## NbAs$_{2}$ (niobium diarsenide) (C2/m)
r2SCAN meta-GGA results
bulk modulus K: 135 GPa

## Cu$_{2}$ZnSnTeSe$_{3}$ (Cm)
r2SCAN+rVV10 results
bulk modulus K: 64 GPa

## calcium platinum silicide CaPtSi (P2$_{1}$/c)
r2SCAN meta-GGA results
bulk modulus K: 65 GPa

## weberite-type Na$_{2}$NiCrF$_{7}$
r2SCAN+U results
bulk modulus K: 68 GPa

## LiTaO2 (P63/mmc)
r2SCAN+U results
bulk modulus K: 176 GPa

## titanium vanadium carbide TiV$_{3}$C (Pnma)
r2SCAN meta-GGA results
bulk modulus K: 202 GPa

## CaAlF5 (P21/c)
r2SCAN meta-GGA results
bulk modulus K: 69 GPa

## Ca-Pt-Ga compound CaPt$_{3}$Ga$_{2}$ (P6/mmm)
r2SCAN meta-GGA results
bulk modulus K: 149 GPa

## Al2Te2Se (Cc)
r2SCAN meta-GGA results
bulk modulus K: 26 GPa

## LuAl$_{7}$Si$_{16}$O$_{40}$(O$_{2}$)$_{4}$ (P1)
r2SCAN+rVV10 results
bulk modulus K: 62 GPa

## copper beryllium sulfide Cu$_{3}$BeS$_{4}$ (I$\bar{4}$2m)
r2SCAN meta-GGA results
bulk modulus K: 92 GPa

## lithium manganese oxide Li$_{6}$Mn$_{2}$O$_{7}$ (P$\bar{1}$)
r2SCAN+U results
bulk modulus K: 112 GPa

## titanium molybdenum silicide TiMo$_{2}$Si$_{6}$ (C222)
r2SCAN meta-GGA results
bulk modulus K: 195 GPa

## WTe$_{4}$Cl$_{6}$ (C2/c)
r2SCAN+rVV10 results
bulk modulus K: 16 GPa

## PtSi$_{15}$C$_{16}$ (I$\bar{4}$2m)
r2SCAN meta-GGA results
bulk modulus K: 224 GPa

## brownmillerite Ca$_{2}$MnFeO$_{5}$
r2SCAN+U results
bulk modulus K: 134 GPa

## barium vanadium oxide BaV$_{4}$O$_{8}$ (C2/m)
r2SCAN+U results
bulk modulus K: 79 GPa

## La$_{2}$Sn$_{2}$O$_{7}$ (lanthanum stannate) (P$\bar{1}$)
r2SCAN meta-GGA results
bulk modulus K: 107 GPa
experiment: La2Sn2O7 (Fd-3m): bulk modulus 183 GPa (powder, synchrotron XRD in diamond anvil cell)

## Pr-Pt-Cu compound Pr$_{2}$Pt$_{5}$Cu$_{5}$ (Pmmm)
r2SCAN meta-GGA results
bulk modulus K: 162 GPa

## Y$_{2}$GeO$_{5}$ (yttrium oxyorthogermanate) (C2/c)
r2SCAN meta-GGA results
bulk modulus K: 84 GPa

## lanthanum iron silicide LaFe$_{2}$Si$_{2}$ (I4/mmm)
r2SCAN meta-GGA results
bulk modulus K: 100 GPa

## LiPdGa2 (Fm-3m)
r2SCAN meta-GGA results
bulk modulus K: 100 GPa

## γ-indium sulfide
r2SCAN+rVV10 results
bulk modulus K: 41 GPa
experiment: In2S3 (I41/amd): bulk modulus 63 GPa (powder, high-pressure X-ray diffraction)

## Ba-Mg-Au compound Ba$_{5}$Mg$_{4}$Au$_{4}$ (C2/m)
r2SCAN meta-GGA results
bulk modulus K: 20 GPa